Calculated properties

crystal & symmetry & case & theory & volume [A^3/atom] & measured \\
\hline
UCoP2 & P4/nmm & under uniaxial strain of +3% in the [001] direction & PBEsol & 15.2 & - \\
alpha-UH2O4 & - & (100) plane strained biaxially by +3% & SevenNet-l3i5 (machine-learned potential) & 11.5 & unstrained UH2O4 (Pbca): volume 12.59 Å³/atom (diffraction) \\
Ta4VMo & Amm2 & - & PBEsol & 16.5 & - \\
InGa2P2Sb & Imm2 & - & PET-OMAD-S (machine-learned potential) & 24.2 & - \\